Calculated properties

Within PET-OMAD-S (machine-learned potential), SrPdH4 (No. 71) (strained +4.5% in shear between [001] and [100]) (remark: without LO-TO splitting) is found to have a highest zone-center phonon of 1920 cm-1. HfCuSn (No. 186) (+2% [1-100] uniaxial strain, lateral dimensions fixed) was studied in r2SCAN meta-GGA (remark: without LO-TO splitting), where its highest zone-center phonon equals 200 cm-1. Within r2SCAN meta-GGA, Cd2HgZnS4 (No. 156) (remark: without LO-TO splitting) is found to have a highest zone-center phonon of 324 cm-1. Within SevenNet-l3i5 (machine-learned potential), TiPd3Au2 (No. 65) (remark: without LO-TO splitting) is found to have a highest zone-center phonon of 182 cm-1. Within DFT (PBEsol), BeZn4SeTe4 (No. 44) (remark: without LO-TO splitting) is found to have a highest zone-center phonon of 449 cm-1. AgHI2 (No. 140) was studied in r2SCAN meta-GGA (remark: without LO-TO splitting), where its highest zone-center phonon equals 715 cm-1. HfMoCN (No. 174) was studied in DFT (PBEsol) (remark: without LO-TO splitting), where its highest zone-center phonon equals 829 cm-1. chalcopyrite CdGeP2 (-0.5% uniaxial deformation along [001]) was studied in PET-OMat-S (machine-learned potential) (remark: without LO-TO splitting), where its highest zone-center phonon equals 365 cm-1. Within HSE06 hybrid DFT, SrBiSe3 (No. 12) (remark: without LO-TO splitting) is found to have a highest zone-center phonon of 243 cm-1. CdBe7S5Se3 (No. 156) (+1.5% equibiaxial strain in (0001)) was studied in DFT (PBEsol) (remark: without LO-TO splitting), where its highest zone-center phonon equals 628 cm-1. In the lab, In2O3 (Ia-3) shows a highest zone-centre phonon of 636 cm⁻¹ (at 10 K, by Raman spectroscopy, on a single crystal). Within DFT (PBEsol), Rh2O3(II)-type In2O3 (remark: without LO-TO splitting) is found to have a highest zone-center phonon of 598 cm-1. Within MACE-MPA-0+D3(BJ) (machine-learned potential), RbLiMgS2 (No. 119) (remark: without LO-TO splitting) is found to have a highest zone-center phonon of 390 cm-1. Within HSE06 hybrid DFT, Mg2ScPd2 (No. 12) (+1.6% uniaxial deformation along [001]) (remark: without LO-TO splitting) is found to have a highest zone-center phonon of 275 cm-1. Within HSE06 hybrid DFT, L12 Pt3Ag (Pm-3m) (+1% uniaxial strain along [110]) (remark: without LO-TO splitting) is found to have a highest zone-center phonon of 203 cm-1. Within PET-MAD-S 1.6 (machine-learned potential), MgAgP (P4/nmm) (remark: without LO-TO splitting) is found to have a highest zone-center phonon of 333 cm-1. Within PET-OMat-S (machine-learned potential), FeGa (No. 221) (remark: without LO-TO splitting) is found to have a highest zone-center phonon of 251 cm-1. CaC2-type YC2 (-1% uniaxial deformation along [110]) was studied in DFT (PBEsol) (remark: without LO-TO splitting), where its highest zone-center phonon equals 1645 cm-1. Within DFT (PBEsol), CaLa2HfO6 (No. 146) (remark: without LO-TO splitting) is found to have a highest zone-center phonon of 654 cm-1. Cd4Zn2SeS3Te2 (C2) (-1.5% biaxial strain in the (001) plane) was studied in DFT (PBEsol) (remark: without LO-TO splitting), where its highest zone-center phonon equals 290 cm-1. Fr2NbSeCl5 (No. 107) (+1.5% uniaxial deformation along [001]) was studied in r2SCAN meta-GGA (remark: without LO-TO splitting), where its highest zone-center phonon equals 338 cm-1. RaNaSF (P4/nmm) was studied in DFT (PBEsol) (remark: without LO-TO splitting), where its highest zone-center phonon equals 305 cm-1. HfTiCu (No. 107) was studied in WC (remark: without LO-TO splitting), where its highest zone-center phonon equals 243 cm-1. As measured, BeSe (F-43m) has a highest zone-centre phonon of 501 cm⁻¹ (film, Raman scattering). Within GFN1-xTB (tight binding), BeSe (P42/mnm) (+2% uniaxial strain along [001]) (remark: without LO-TO splitting) is found to have a highest zone-center phonon of 602 cm-1. Within DFT (PBEsol), Y2GaSi2 (P4/mbm) (remark: without LO-TO splitting) is found to have a highest zone-center phonon of 421 cm-1.